Crystal	Symmetry	Case	Theory	Remark	Net magnetic moment [μB/atom]	experiment
cubic TiAu3	Pm-3m	-	DFT (r2SCAN)	-	0.49	-
hexagonal Co2Si	P-62m	-	r2SCAN+SOC	-	0.68	-
trigonal Mo2ZrS3Te3	P3m1	lattice parameters set to Hf2ZrS3Te3 values	DFT (LDA)	-	0.00	-
tetragonal Er2BiS2	I4/mmm	-	DFT (r2SCAN)	-	1.40	-
orthorhombic MgMn2Se2Te	Imm2	-	DFT (LDA)	not the ground state	1.67	-
orthorhombic ScFeO3	Amm2	-	r2SCAN+SOC	not the ground state	1.00	-
orthorhombic Y2Co2Cu	Immm	lattice parameters set to Y2Ir2Cu values	PBEsol+SOC	-	0.08	-
Ca2MgCo2	Immm	on the lattice of Ca2MgRh2	DFT (r2SCAN)	-	0.52	-
cubic TiFeCoGa	F-43m	lattice parameters set to TiFeCoAl values	vdW-DF2	-	0.00	-
monoclinic IrMnTe4	P2/m	-	N12	-	0.48	-
trigonal InMnGaF6	P312	+3% biaxial (0001) strain at constant perpendicular cell length	DFT (r2SCAN)	-	0.56	-
LuCoF6	R-3	-	DFT (PBEsol)	-	0.50	-
orthorhombic Fe5Ga	Cmmm	-	DFT (r2SCAN)	-	2.19	-
Ti3MnFe2	P4/mmm	at 2 GPa	DFT (r2SCAN)	-	0.10	-
rhombohedral Fe2AlGa3O8	R-3m	-	DFT (r2SCAN)	not the ground state	0.57	-
cubic Mo3Ni	Pm-3n	lattice parameters set to Ta3Ni values	HISS	-	0.10	-
3R-CuFeO2	-	-	AM05	doubtful: it relaxed to a cell whose proportions differ from the given one's by over 8%	0.25	saturation moment per atom = 1.25 μB (delafossite, rhombohedral, powder, in a saturating field, 8 K, pulsed-field magnetization)
monoclinic La3Fe6Si2Ge	C2/m	-	hybrid DFT (HSE06)	-	1.18	-
CsLiMnTe2	I-4m2	-0.8% biaxial strain in the (001) plane	LDA+U+SOC	not the ground state	1.00	-
rhombohedral EuOCl	R-3m	-	DFT (r2SCAN)	-	2.00	-
monoclinic V4S3O3	C2	-	DFT (LDA)	-	0.73	-
Mn2PtGe	P4/mmm	-3.6% uniaxial strain along [100], other dimensions held	DFT (PBEsol)	-	1.18	-
tetragonal LaCoSb2	P4/nmm	-	hybrid DFT (HSE06)	-	0.52	-
L12 Co3Al	-	-	hybrid DFT (HSE06)	-	1.18	-
orthorhombic Sn2V2CGe3	Pmm2	lattice parameters set to Sn2Si2CGe3 values	DFT (PBEsol)	-	0.16	-
orthorhombic MgNiO2	Pmmm	-	mBJ	-	0.00	-
triclinic NiO2F2	P-1	lattice parameters set to PdO2F2 values	PBEsol+SOC	-	0.00	-
tetragonal AgFeS2	I-4	-	AM05	-	0.00	-
tetragonal TiCo2Pt	P4/mmm	-2.25% biaxial (001) strain at constant perpendicular cell length	LDA (VWN)	-	0.00	-
orthorhombic CaMg2VO4	Cmmm	-	PBEsol+U	not the ground state	0.38	-
tetragonal SrTiSb	I4/mmm	lattice parameters set to SrScSb values	revTPSS	-	0.65	-
cubic Ca2ZrFeO6	Fm-3m	lattice parameters set to Ba2ZrFeO6 values	hybrid DFT (HSE06)	-	0.40	-